Simulation summary

1. SnBi2Se2S (Imm2), +1% uniaxial strain along [010]: PBE lattice constant a 4.591 Å, lattice constant b 6.135 Å, lattice constant c 11.77 Å, density 7.278 g/cm³, mean distance to the nearest neighbour 2.978 Å, shortest distance from Sn to its first shell of neighbours 2.965 Å
2. Mg2SnSiO6 (R3): PBE lattice constant a 5.086 Å, lattice constant c 13.78 Å, density 4.702 g/cm³, mean distance to the nearest neighbour 1.898 Å, shortest distance from Sn to its first shell of neighbours 2.041 Å, longest distance from Sn to its first shell of neighbours 2.139 Å
3. tetragonal ordered TiGa0.5Al0.5 (P4/mmm, no. 123): PBE lattice constant a 2.826 Å, lattice constant c 8.024 Å, density 4.986 g/cm³, mean distance to the nearest neighbour 2.814 Å, shortest distance from Ti to its first shell of neighbours 2.810 Å, longest distance from Ti to its first shell of neighbours 2.853 Å
4. rhombohedral ordered Ge0.5Sn0.5C (R3m, no. 160), [0001] axis strained uniaxially by +0.8%: PBE lattice constant a 3.421 Å, lattice constant c 17.68 Å, density 5.986 g/cm³, mean distance to the nearest neighbour 1.844 Å, shortest distance from Ge to its first shell of neighbours 2.101 Å, longest distance from Ge to its first shell of neighbours 2.101 Å
5. rhombohedral ZnCdSeTe (R3m, no. 160), [1-100] axis strained uniaxially by +1.5%: PBEsol lattice constant a 4.342 Å, lattice constant c 20.95 Å, density 5.657 g/cm³, mean distance to the nearest neighbour 2.539 Å, shortest distance from Cd to its first shell of neighbours 2.645 Å, longest distance from Cd to its first shell of neighbours 2.804 Å
6. rhombohedral ZrCo2CaO6 (R32, no. 155): PBEsol lattice constant a 5.272 Å, lattice constant c 11.98 Å, density 5.963 g/cm³, mean distance to the nearest neighbour 1.935 Å, shortest distance from Co to its first shell of neighbours 1.878 Å, longest distance from Co to its first shell of neighbours 1.907 Å
7. Se (P3121), -1% biaxial strain in the (0001) plane: PBE+D3(BJ) lattice constant a 4.017 Å, lattice constant c 5.161 Å, density 5.456 g/cm³, mean distance to the nearest neighbour 2.448 Å, shortest distance from Se to its first shell of neighbours 2.448 Å, longest distance from Se to its first shell of neighbours 2.448 Å; vs experiment: unstrained Se (grey, P3121): density = 4.8 g/cm³ (298 K); unstrained Se (hexagonal (hP3), P3121): a = 4.366, c = 4.959 Å
8. monoclinic SnTiS4 (P2/m, no. 10), at a pressure of 4 GPa: PBE+D3(BJ) lattice constant a 5.289 Å, lattice constant b 3.472 Å, lattice constant c 6.156 Å, density 4.332 g/cm³, mean distance to the nearest neighbour 2.443 Å
9. rhombohedral TiSi5C6 (R3, no. 146): PBE lattice constant a 5.466 Å, lattice constant c 15.21 Å, density 3.296 g/cm³, mean distance to the nearest neighbour 1.903 Å
10. scheelite NbLaO4, +1% equibiaxial strain in (001): PBE lattice constant a 5.483 Å, lattice constant c 11.62 Å, density 5.623 g/cm³, mean distance to the nearest neighbour 1.985 Å, shortest distance from O to its first shell of neighbours 1.878 Å, longest distance from O to its first shell of neighbours 1.878 Å; vs experiment: unstrained NbLaO4 (monoclinic, C2/c): density = 5.906 g/cm³ (powder, X-ray density, XRD unit cell)
11. TlBiMo2O6 (Pmm2): r²SCAN lattice constant a 4.164 Å, lattice constant b 8.078 Å, lattice constant c 3.914 Å, density 8.845 g/cm³, mean distance to the nearest neighbour 2.105 Å
12. orthorhombic MgGeN2 (Pna21, no. 33), +3% equibiaxial strain in (001): PBEsol lattice constant a 5.664 Å, lattice constant b 6.819 Å, lattice constant c 5.069 Å, density 4.239 g/cm³, mean distance to the nearest neighbour 1.938 Å, shortest distance from N to its first shell of neighbours 1.868 Å; vs experiment: MgGeN2 (Pna21): a = 5.502, b = 6.625, c = 5.184 Å (293 K, powder XRD, on the paper's own axes); unstrained MgGeN2 (Pna21): density = 4.41 g/cm³ (X-ray density, X-ray powder diffraction)
13. BiSbS3, 2D slab: PBEsol lattice constant a 3.928 Å, mean distance to the nearest neighbour 2.725 Å, height between the outermost atoms 6.534 Å
14. tetragonal HgEu2Li2 (P4/mbm, no. 127): PBE+U lattice constant a 7.530 Å, lattice constant c 5.218 Å
15. monoclinic PdPtSe4 (P21/c, no. 14): PBEsol lattice constant a 7.771 Å, lattice constant b 5.734 Å, lattice constant c 5.864 Å, density 7.847 g/cm³, mean distance to the nearest neighbour 2.421 Å, β of the conventional cell 90.70 °
16. Pb3SnTe4 (P4/mmm): r²SCAN lattice constant a 4.594 Å, lattice constant c 12.99 Å, density 7.576 g/cm³, mean distance to the nearest neighbour 3.226 Å
17. orthorhombic GaMg14Ba (Amm2, no. 38), +0.5% equibiaxial strain in (010): LDA lattice constant a 10.22 Å, lattice constant b 6.274 Å, lattice constant c 11.65 Å, density 2.435 g/cm³, mean distance to the nearest neighbour 3.027 Å, shortest distance from Mg to its first shell of neighbours 2.813 Å
18. tetragonal WSnLi2O6 (P4/m, no. 83): PBEsol lattice constant a 5.375 Å, lattice constant c 3.889 Å, density 6.094 g/cm³, mean distance to the nearest neighbour 2.002 Å, shortest distance from W to its first shell of neighbours 1.894 Å, longest distance from W to its first shell of neighbours 1.945 Å
19. TbN (Fm-3m): PBE lattice constant a 4.909 Å, density 9.712 g/cm³, mean distance to the nearest neighbour 2.454 Å; vs experiment: a = 4.934 Å (NaCl type), density = 9.55 g/cm³ (cubic, 298 K)
20. V2Ir3Cu3 (P-4m2), at 15 GPa: PBEsol lattice constant a 3.614 Å, lattice constant c 7.446 Å, density 14.84 g/cm³, mean distance to the nearest neighbour 2.545 Å, shortest distance from V to its first shell of neighbours 2.533 Å, longest distance from V to its first shell of neighbours 2.657 Å
21. trigonal Ge2SbGaTe5 (P3m1, no. 156), -0.5% equibiaxial strain in (0001): rev-vdW-DF2 lattice constant a 4.179 Å, lattice constant c 16.82 Å, density 6.364 g/cm³, mean distance to the nearest neighbour 2.924 Å, shortest distance from Ge to its first shell of neighbours 2.930 Å, longest distance from Ge to its first shell of neighbours 2.997 Å
22. In4NAs3 (Pmm2), -2% biaxial strain in the (010) plane: LDA lattice constant a 3.973 Å, lattice constant b 8.355 Å, lattice constant c 5.583 Å, density 6.255 g/cm³, mean distance to the nearest neighbour 2.369 Å, shortest distance from As to its first shell of neighbours 2.552 Å
23. monoclinic NiPt2TiSi4 (Pm, no. 6), +0.8% equibiaxial strain in (010): PBE lattice constant a 5.571 Å, lattice constant b 3.467 Å, lattice constant c 6.186 Å, density 8.464 g/cm³, mean distance to the nearest neighbour 2.426 Å, shortest distance from Ni to its first shell of neighbours 2.369 Å
24. orthorhombic AlCu2Co2 (Imm2, no. 44), [100] axis strained uniaxially by -1%: PBEsol lattice constant a 2.611 Å, lattice constant b 3.338 Å, lattice constant c 12.96 Å, density 7.995 g/cm³, mean distance to the nearest neighbour 2.459 Å, shortest distance from Co to its first shell of neighbours 2.421 Å